Computed values

## cubic NiO (space group Fm3̄m, No. 225)
vdW-DF3-opt2 results
elastic constant C33: 372 GPa
elastic constant C44: 57.0 GPa
elastic constant C66: 57.0 GPa
experiment: C44 = 105 GPa (298 K, ultrasonic)

## CsCl-type FeAl
AM05 results
isotropic shear modulus: 113 GPa
isotropic Young's modulus: 283 GPa
isotropic Poisson's ratio: 0.253
elastic constant C11: 283 GPa
elastic constant C12: 145 GPa
elastic constant C13: 145 GPa
experiment: Young's modulus = 261 GPa (B2)

## tetragonal Mo₂N
MS2 results
elastic constant C33: 431 GPa
elastic constant C44: 42.1 GPa
elastic constant C66: 161 GPa

## IrSe2 (space group Pnma)
revTPSS results
volume: 19.6 Å³/atom
experiment: volume = 19.35 Å³/atom (diffraction)

## hcp Cd
r²SCAN+rVV10 results
cohesive energy: 1.33 eV per atom
experiment: cohesive energy = 1.16 eV per atom (sublimation energy)

## cubic Ag₇AsS₆ (space group P2₁3, No. 198)
optB88-vdW results
formation energy: -0.10 eV/atom
experiment: formation enthalpy = -201.9 kJ/mol (powder, 298 K, EMF with solid electrolyte)

## CeCoIn5 (space group P4/mmm)
r²SCAN+D4 results
spin moment of Ce: 0.97 μB
spin moment of Co: 1.00 μB

## hexagonal K₂Si₄O₉ (space group P6₃/m, No. 176)
vdW-DF-cx results
lattice constant a: 6.621 Å
lattice constant c: 9.586 Å
experiment: a = 6.612, c = 9.51 Å (high-pressure phase K2SiSi3O9)

## triclinic NaYbP₂S₆ (space group P1̄, No. 2)
BLYP results
volume: 25.9 Å³/atom

## orthorhombic KTiO(AsO₄) (space group Pna2₁, No. 33)
r²SCAN+D4 results
formation energy: -2.38 eV/atom

## B2 ScCu (space group Pm-3m)
AM05 results
formation energy: -0.25 eV/atom

## L21 Pd₂ZrAl
HSE06+D3 results
formation energy: -0.95 eV/atom

## orthorhombic BaSO₄ (space group Pnma, No. 62)
r2SCAN meta-GGA results
lattice constant a: 8.906 Å
lattice constant b: 5.453 Å
lattice constant c: 7.176 Å
experiment: a = 8.884, b = 5.458, c = 7.153 Å (diffraction, on the paper's own axes)

## antifluorite Rb₂O
PBE0 results
lattice constant a: 6.766 Å
experiment: a = 6.74 Å (fluorite, X-ray diffraction)

## tetragonal URu₂Si₂ (space group I4/mmm, No. 139)
r²SCAN, corrected for spin-orbit coupling results
formation energy: -0.84 eV/atom

## monoclinic KSb₅S₈ (space group Pc, No. 7)
PBE+D3 results
volume: 24.9 Å³/atom

## hexagonal PbFe₁₂O₁₉ (space group P6₃/mmc, No. 194)
LAK results
lattice constant a: 5.928 Å
lattice constant c: 23.267 Å
experiment: a = 5.877, c = 23.02 Å (M-type hexagonal ferrite)

## corundum-type Rh₂O₃
revPBE results
volume: 11.0 Å³/atom

## MgAl₂O₄ spinel
r²SCANh results
electronic permittivity: 2.84
experiment: electronic permittivity = 2.77 (300 K, infrared reflectance)

## scacchite (MnCl2) (space group R-3m)
SCAN results
volume: 23.3 Å³/atom

## CdI2-type PdTe₂
DFT-LDA results
formation energy: -0.38 eV/atom
experiment: formation enthalpy = -75.75 kJ/mol (298.15 K, solution calorimetry)

## wolframite-type MgWO4 (space group P2/c)
r2SCAN meta-GGA results
lattice constant a: 4.678 Å
lattice constant b: 5.678 Å
cell angle β: 90.52 degrees
experiment: a = 4.689, b = 5.675, c = 4.928 Å (wolframite, powder x-ray diffraction, on the paper's own axes)

## cubic Cd₄As₂Br₃ (space group Pa3̄, No. 205)
vdW-DF2 results
volume: 32.3 Å³/atom
experiment: volume = 27.95 Å³/atom (150 K, diffraction)

## rhombohedral Bi₂MnTe₄ (space group R3̄m, No. 166)
r²SCAN, Reuss's bound, as under hydrostatic pressure results
bulk modulus: 20 GPa